Computed values

With rSCAN, we obtain for trigonal TaNbN2 (P3m1, #156) (+2% uniaxial strain along [11-20]) a DOS near E_F (about ±0.4 eV) of 0.172 states/eV per atom, a strain energy of 6.829 meV atom⁻¹ and a uniaxial stress (tension positive) of 10.47 GPa.
Calculations on monoclinic HfTi2VSe8 (P2/m, #10) with r²SCAN+rVV10 (remark: doubtful: the average over energy may be far from the value at the Fermi level itself, and can even change the other way) yield a DOS near E_F (about ±0.4 eV) of 0.287 states/eV per atom.
With GGA-PBEsol, we obtain for hexagonal YNi4B (P6/mmm, #191) a DOS near E_F (about ±0.4 eV) of 0.558 states/eV per atom.
Calculations on Ba3Zr2Te7 (I4/mmm) with GGA-PBEsol yield a DOS near E_F (about ±0.4 eV) of 0.213 states/eV per atom.
Calculations on monoclinic Sn4S3Te5 (Pm, #6) (on the lattice of W4S3Te5) with r²SCAN+D3(BJ) yield a DOS near E_F (about ±0.4 eV) of 0.355 states/eV per atom.
With WC, we obtain for Fe5CoNi2B8 (Pm) (+2% uniaxial strain along [100]) a DOS near E_F (about ±0.4 eV) of 0.625 states/eV per atom, a spin polarization P close to the Fermi level of -47.31 % and a max. atomic spin moment m_s of 1.058 Bohr magnetons.
With DFT-LDA, we obtain for orthorhombic MnBiO4 (Cmcm, #63) a DOS near E_F (about ±0.4 eV) of 0.461 states/eV per atom.
Calculations on monoclinic Hf3Nb3C2N4 (C2/m, #12) (C2/m order with 33% unlike pairs) with GGA-PBEsol yield a DOS near E_F (about ±0.4 eV) of 0.340 states/eV per atom and a relative energy vs. the C2/m ordering with 50% heteroatomic pairs of 5.125 meV atom⁻¹.
With r²SCAN, we obtain for cubic Os4AlGaO8 (F-43m, #216) a DOS near E_F (about ±0.4 eV) of 0.445 states/eV per atom, a spin polarization P close to the Fermi level of -45.43 % and a max. atomic spin moment m_s of 0.534 Bohr magnetons.
With r²SCAN, we obtain for trigonal Ta2NbCo9 (P-3m1, #164) (at 10 GPa) a DOS near E_F (about ±0.4 eV) of 0.796 states/eV per atom.
With GGA-PBEsol, we obtain for trigonal TiCrAlC (P3m1, #156) (+1.5% uniaxial strain along [0001]) a DOS near E_F (about ±0.4 eV) of 0.624 states/eV per atom, a strain energy of 2.304 meV atom⁻¹ and a uniaxial stress (tension positive) of 4.044 GPa.
Calculations on beta-Fe2PO5 (I41/amd, #141) with GGA-PBEsol yield a DOS near E_F (about ±0.4 eV) of 0.295 states/eV per atom and a max. atomic spin moment m_s of 3.699 Bohr magnetons. Experiment gives Fe2PO5 (Pnma) an ordered moment of 4.22 μB (for Fe, the larger of two iron sites, at 12.1 K).
Calculations on orthorhombic Y3Ga8 (Immm, #71) with r²SCAN yield a DOS near E_F (about ±0.4 eV) of 0.268 states/eV per atom.
Calculations on monoclinic ZrWS4 (Pc, #7) with GGA-PBE yield a DOS near E_F (about ±0.4 eV) of 0.442 states/eV per atom.
With GGA-PBEsol, we obtain for TaWCN (P-6) a DOS near E_F (about ±0.4 eV) of 0.152 states/eV per atom.
Calculations on HfZrCN (Pmn21) with r²SCAN yield a DOS near E_F (about ±0.4 eV) of 0.299 states/eV per atom.
With optB86b-vdW, we obtain for Pt2SSe3 (Pm) a DOS near E_F (about ±0.4 eV) of 0.231 states/eV per atom.
With GGA-PBEsol, we obtain for hexagonal Ti3Al3C5 (P63/mmc, #194) (+2% biaxial strain in the (0001) plane, other dimensions held) a DOS near E_F (about ±0.4 eV) of 0.145 states/eV per atom, a strain energy of 13.53 meV atom⁻¹ and an average in-plane stress (tensile positive) of 10.55 GPa.
Calculations on tetragonal Mo9PtNiCu (P4mm, #99) with GGA-PBE yield a DOS near E_F (about ±0.4 eV) of 0.761 states/eV per atom.
Calculations on LiV2O4 spinel (-0.75% biaxial strain in the (001) plane) with GGA-PBEsol yield a DOS near E_F (about ±0.4 eV) of 0.614 states/eV per atom, a spin polarization P close to the Fermi level of 67.39 %, a max. atomic spin moment m_s of 0.985 Bohr magnetons, a strain energy of 0.810 meV atom⁻¹ and an average in-plane stress (tensile positive) of -1.709 GPa.
With GFN1-xTB (tight binding), we obtain for trigonal Si4Ge2CSn (P3m1, #156) (P3m1 order with 31% unlike pairs) a DOS near E_F (about ±0.4 eV) of 0.206 states/eV per atom.
Calculations on Ti4Nb2C3N3 (Pm) (+1.6% biaxial strain in the (001) plane) with GGA-PBEsol yield a DOS near E_F (about ±0.4 eV) of 0.339 states/eV per atom, a strain energy of 8.333 meV atom⁻¹ and an average in-plane stress (tensile positive) of 8.367 GPa.
With rVV10, we obtain for Sn5Cd3O8 (Cm) (on the lattice of Sn5Ge3O8) a DOS near E_F (about ±0.4 eV) of 0.199 states/eV per atom.
With GGA-PBEsol, we obtain for triclinic Pt2SeTe3 (P-1, #2) (remark: doubtful) a DOS near E_F (about ±0.4 eV) of 0.349 states/eV per atom.
With WC, we obtain for monoclinic Al6N5Sb (Cm, #8) a DOS near E_F (about ±0.4 eV) of 0.118 states/eV per atom.
With LDA (VWN), we obtain for trigonal TiMo4Cr3N8 (P3m1, #156) (at 8 GPa) a DOS near E_F (about ±0.4 eV) of 0.546 states/eV per atom.
With optB88-vdW, we obtain for monoclinic Nb5Ti3N8 (P2/m, #10) (-3% uniaxial strain along [010], other dimensions held) (remark: doubtful: the average over energy may be far from the value at the Fermi level itself, and can even change the other way) a DOS near E_F (about ±0.4 eV) of 0.435 states/eV per atom.
Calculations on monoclinic TaNbW2O8 (Pm, #6) with revPBE yield a DOS near E_F (about ±0.4 eV) of 0.390 states/eV per atom.
With GGA-PBE, we obtain for orthorhombic HfW2TiO8 (Cmm2, #35) (-1.5% biaxial strain in the (001) plane) a DOS near E_F (about ±0.4 eV) of 0.490 states/eV per atom, a strain energy of 5.504 meV atom⁻¹ and an average in-plane stress (tensile positive) of -4.696 GPa.
With DFT-LDA, we obtain for rhombohedral La2Zn17 (R-3m, #166) (+2.25% uniaxial strain along [1-100], other dimensions held) a DOS near E_F (about ±0.4 eV) of 0.268 states/eV per atom.
With r²SCAN, we obtain for monoclinic Ag2CuAl (P2/m, #10) a DOS near E_F (about ±0.4 eV) of 0.241 states/eV per atom.
Calculations on trigonal WMoN2 (P3m1, #156) (-1.2% biaxial strain in the (0001) plane) with r²SCAN yield a DOS near E_F (about ±0.4 eV) of 0.646 states/eV per atom.